SevenNet-l3i5 (machine-learned potential) gives Sn5STe4 (C2/m) a minimum optical phonon frequency ω_min at the Γ point (imaginary modes negative) of -53.59 cm^-1.
r2SCAN gives orthorhombic BaPtInSn₂ (Imm2) (+1.6% equibiaxial strain in (001), other strain components zero) a minimum optical phonon frequency ω_min at the Γ point (imaginary modes negative) of 47.07 cm^-1.
EAM (force field) predicts that monoclinic AuAg₂ (C2/m) ((001) biaxial strain, ε = -0.75%) has a minimum optical phonon frequency ω_min at the Γ point (imaginary modes negative) of 60.20 cm^-1.
MACE-MPA-0+D3(BJ) (machine-learned potential) gives trigonal AgAlTe₂ (P3m1) a minimum optical phonon frequency ω_min at the Γ point (imaginary modes negative) of 55.89 cm^-1.
LDA predicts that orthorhombic ordered TlI₀.₅Cl₀.₅ (Amm2) ((001) biaxial strain, ε = +0.5%) has a minimum optical phonon frequency ω_min at the Γ point (imaginary modes negative) of 13.91 cm^-1.
r2SCAN predicts that tetragonal ordered CdSn₀.₅Si₀.₅Sb₂ (I4̄) has a minimum optical phonon frequency ω_min at the Γ point (imaginary modes negative) of 36.84 cm^-1.
HSE06 predicts that CuAlTe2 (I-42d) has a minimum optical phonon frequency ω_min at the Γ point (imaginary modes negative) of 58.55 cm^-1.
EAM (force field) predicts that tetragonal NiCu₂Pt (P4/mmm) has a minimum optical phonon frequency ω_min at the Γ point (imaginary modes negative) of 144.9 cm^-1.
PBEsol gives tetragonal ordered Ba₀.₅Ca₀.₅IrN (P4̄m2) a minimum optical phonon frequency ω_min at the Γ point (imaginary modes negative) of 65.86 cm^-1, a 300 K lattice-scattering resistivity in the basal plane of 4.002 μΩ·cm and a λ of 0.161.
PBEsol gives K2SrCd2S4 (C2/m) (on the lattice of K2SrZn2S4) a minimum optical phonon frequency ω_min at the Γ point (imaginary modes negative) of 50.29 cm^-1.
rVV10 predicts that trigonal SnPtS₂Se₂ (P3̄m1) ((0001) biaxial strain, ε = -2%) has a minimum optical phonon frequency ω_min at the Γ point (imaginary modes negative) of 27.61 cm^-1.
SevenNet-l3i5+D3(BJ) (machine-learned potential) predicts that SOI2 (P21/m) (on the lattice of SOBr2) has a minimum optical phonon frequency ω_min at the Γ point (imaginary modes negative) of 18.66 cm^-1.
PET-MAD-S 1.6 (machine-learned potential) gives orthorhombic ordered VGe₀.₅Si₁.₅ (Amm2) a minimum optical phonon frequency ω_min at the Γ point (imaginary modes negative) of 182.7 cm^-1.
LDA predicts that Sb2Se2Te (R-3m) (-3% uniaxial strain along [11-20], other dimensions held) has a minimum optical phonon frequency ω_min at the Γ point (imaginary modes negative) of 60.96 cm^-1.
MACE-MPA-0 (machine-learned potential) gives monoclinic B₄NP₂As (Cm) a minimum optical phonon frequency ω_min at the Γ point (imaginary modes negative) of 181.8 cm^-1.
HISS gives cubic Ce₃GaN (Pm3̄m) (remark: doubtful) a minimum optical phonon frequency ω_min at the Γ point (imaginary modes negative) of 84.08 cm^-1.
Stillinger-Weber (force field) predicts that trigonal CdHg₃Zn₂Te₆ (P3m1) has a minimum optical phonon frequency ω_min at the Γ point (imaginary modes negative) of 19.16 cm^-1.
PBEsol predicts that Na2CaCd2Te4 (C2/m) has a minimum optical phonon frequency ω_min at the Γ point (imaginary modes negative) of 32.86 cm^-1.
PBEsol gives hexagonal MgTi₄SnC₂ (P6̄m2) a minimum optical phonon frequency ω_min at the Γ point (imaginary modes negative) of 74.85 cm^-1, a 300 K lattice-scattering resistivity in the basal plane of 12.93 μΩ·cm, a 300 K lattice-scattering resistivity along c of 91.81 μΩ·cm, a λ of 0.166 and an electron mean free path λ (300 K) of 11.31 nm.
PBEsol predicts that orthorhombic CdSiPBi (I2₁2₁2₁) (+1.2% [010] uniaxial strain) has a minimum optical phonon frequency ω_min at the Γ point (imaginary modes negative) of 30.57 cm^-1.
HSE06 predicts that orthorhombic Al₃B₂As₅ (Imm2) ((100) biaxial strain, ε = +3%) has a minimum optical phonon frequency ω_min at the Γ point (imaginary modes negative) of 84.07 cm^-1.
PBEsol predicts that wulfenite (PbMoO₄) has a minimum optical phonon frequency ω_min at the Γ point (imaginary modes negative) of 62.73 cm^-1, a κl,avg (300 K) of 1.347 W/(m K), a κph(300 K) perpendicular to the c axis of 1.412 W/(m K), a lattice thermal conductivity κL along c at room temperature of 1.219 W/(m K) and an orientation-averaged phonon thermal conductivity at room temperature for isotopically pure material of 1.351 W/(m K). As measured, it has a thermal conductivity of 1.5 W/(m K) (scheelite, single crystal, 298 K), a thermal conductivity of 1.5 W/(m K) (same along a and c) and a thermal conductivity of 1.5 W/(m K) (along c).
HSE06 predicts that cubic Ba₂TlVO₆ (Fm3̄m) (remark: doubtful: two programs disagree under PBEsol) has a minimum optical phonon frequency ω_min at the Γ point (imaginary modes negative) of 46.60 cm^-1.
rVV10 gives monoclinic Al₂S₃ (C2/m) (-3% equibiaxial strain in (001), other strain components zero) a minimum optical phonon frequency ω_min at the Γ point (imaginary modes negative) of 48.17 cm^-1.
MACE-MPA-0 (machine-learned potential) gives rhombohedral LaAuO₂ (R3̄m) ((0001) biaxial strain, ε = +0.5%) a minimum optical phonon frequency ω_min at the Γ point (imaginary modes negative) of 76.32 cm^-1.
PBEsol gives LiNbO3-type NiPbO₃ (remark: doubtful: the cells may be in different spin or electronic states, so their differences needn't come from the stated change) a minimum optical phonon frequency ω_min at the Γ point (imaginary modes negative) of 74.35 cm^-1.
LDA predicts that rhombohedral TiSHI (R3m) has a minimum optical phonon frequency ω_min at the Γ point (imaginary modes negative) of 139.2 cm^-1.
PBEsol gives PbZnSSe (P3m1) a minimum optical phonon frequency ω_min at the Γ point (imaginary modes negative) of 46.79 cm^-1.
PET-MAD-S 1.6 (machine-learned potential) predicts that orthorhombic TiGe (Pnma) (keeping the ZrGe lattice) has a minimum optical phonon frequency ω_min at the Γ point (imaginary modes negative) of 89.68 cm^-1.
PBEsol predicts that stannite-type Cu₂CdSiTe₄ ((001) biaxial strain, ε = +1%) has a minimum optical phonon frequency ω_min at the Γ point (imaginary modes negative) of 41.71 cm^-1.
PBEsol gives wurtzite SiC (under +6.75% shear between [112̄0] and [11̄00]) a minimum optical phonon frequency ω_min at the Γ point (imaginary modes negative) of 247.6 cm^-1, an orientationally averaged electronic relative permittivity εr,∞ of 7.205 and an orientationally averaged refractive index in the long-wavelength limit of 2.684. Experimentally, unstrained SiC (2H, P63mc) has a refractive index of 2.6686 (at 500 nm). Experimentally, unstrained SiC (P63mc) has an electronic permittivity of 6.51 (in the basal plane, long-wavelength limit of Cauchy fit to measured indices).
MACE-MPA-0 (machine-learned potential) gives tetragonal Zn₄SnTe₅ (I4/mmm) a minimum optical phonon frequency ω_min at the Γ point (imaginary modes negative) of -48.38 cm^-1.